Simulation summary

Ac1 F6 V1 (R-3) / r2SCAN+rVV10 / ΔEf: -3.96 eV per atom
PaO2H (Fm-3m) / r2SCAN / atomic volume: 9.9 Å3/atom
Ce2Co3Si (R-3m) / PBE / ρ_calc: 8.75 g/cm^3 / cohesive energy (E_coh): 5.20 eV per atom / DOS at the Fermi level: 1.09 per eV per atom
Ba2LuNbO6 (R-3) / HSE06 / atomic volume: 14.7 Å3/atom
Cd2 Cl1 F3 (Cmcm) / HSE06 / calculated smallest direct band-gap energy Eg,dir: 4.57 eV / ρ_calc: 5.00 g/cm^3 / decomposition energy (negative if stable): 31 meV atom⁻¹
ordered Hf0.25Zr0.75O2 (I-42m) / r2SCAN / ρ_calc: 7.14 g/cm^3 / decomposition energy (negative if stable): 30 meV atom⁻¹ / cohesive energy (E_coh): 7.57 eV per atom
cubic perovskite BaVO3 / r2SCAN+rVV10 / total magnetic moment per atom: 0.20 μB per atom
K3AuSe2 (R-3c) / r2SCAN / ρ_calc: 3.75 g/cm^3 / decomposition energy (negative if stable): -57 meV atom⁻¹ / cohesive energy (E_coh): 2.97 eV per atom
YbIn2S4 (Cccm) / r2SCAN / ρ_calc: 5.28 g/cm^3 / decomposition energy (negative if stable): 66 meV atom⁻¹ / cohesive energy (E_coh): 3.85 eV per atom [expt.: YbIn2S4 (hexagonal): density = 5.46 g/cm³ (single crystal, X-ray density)]
Cs2Mg4SiSb2 (I4/mmm) / r2SCAN / ΔEf: -0.54 eV per atom
LiRuSn4 (I4/mcm) / r2SCAN / total magnetic moment per atom: 0.00 μB per atom
CoNiB2 (Pmmn) / r2SCAN / ΔEf: -0.25 eV per atom
SrIr2Ge2 (I4/mmm) / r2SCAN / atomic volume: 19.0 Å3/atom
MgHg4Te5 (I-4m2) / HSE06 / total magnetic moment per atom: 0.00 μB per atom
alpha-MoCl3 (C2/m) / HSE06+D3 / maximum local magnetic moment: 1.95 Bohr magnetons / magnetization: 0.00 T / magnetic energy difference ΔE = E_other − EFM (lowest-energy other order): -246 meV per magnetic atom
As2 Ba1 Ni3 (P6/mmm) / r2SCAN / ΔEf: -0.37 eV per atom
MoCrB8 (P2/m) / r2SCAN / ρ_calc: 4.92 g/cm^3 / decomposition energy (negative if stable): 69 meV atom⁻¹ / cohesive energy (E_coh): 6.07 eV per atom / DOS at the Fermi level: 0.08 per eV per atom
Ir1 O4 Rb3 (I4/mmm) / PBE / ρ_calc: 5.08 g/cm^3 / cohesive energy (E_coh): 3.99 eV per atom
Be2 N2 Yb1 (Fddd) / PBE / ΔEf: -0.94 eV per atom
Ce1 Fe8 Ni4 (I4/mmm) / r2SCAN / ρ_calc: 8.10 g/cm^3 / cohesive energy (E_coh): 4.69 eV per atom / DOS at the Fermi level: 0.604 per eV per atom
Co1 Fe1 Rh1 Zn1 (F-43m) / r2SCAN / maximum local magnetic moment: 3.13 Bohr magnetons / magnetization: 1.13 T / abs(P(EF)): 62 % / magnetic energy difference ΔE = E_other − EFM (lowest-energy other order): 130 meV per magnetic atom
Li3 O5 V2 (P21/m) / r2SCAN+U / total magnetic moment per atom: 0.00 μB per atom
Ag1 F9 Ta1 (P1) / r2SCAN / ΔEf: -2.25 eV per atom
Au2 S2 Sr1 (I41/amd) / r2SCAN+rVV10 / ΔEf: -1.02 eV per atom
Ba1 Cr1 F1 O2 (Cmcm) / r2SCAN+rVV10 / ΔEf: -2.98 eV per atom
Mn2 O6 Re1 (P42/mnm) / r2SCAN+rVV10 / atomic volume: 10.3 Å3/atom
Ge1 In1 Te3 (P-31m) / HSE06 / calculated band gap: 1.05 eV
VHO (P4/mmm) / r2SCAN / ρ_calc: 4.00 g/cm^3 / decomposition energy (negative if stable): 420 meV atom⁻¹ / cohesive energy (E_coh): 4.43 eV per atom / DOS at the Fermi level: 0.32 per eV per atom
Pt1 Se6 Zr2 (R-3), ISPIN = 1 / r2SCAN / ρ_calc: 6.06 g/cm^3 / cohesive energy (E_coh): 4.70 eV per atom
Ba1 Cu2 Se2 (Pnma) / DD-r2SCANH with spin-orbit coupling / calculated band gap: 1.71 eV [expt.: band gap = 1.63 eV (diffuse reflectance)]
Ba1 Bi1 K1 (F-43m) / HSE06 / calculated smallest direct band-gap energy Eg,dir: 1.80 eV
Au1 In1 O2 (R-3m) / r2SCAN+rVV10 / ΔEf: -1.20 eV per atom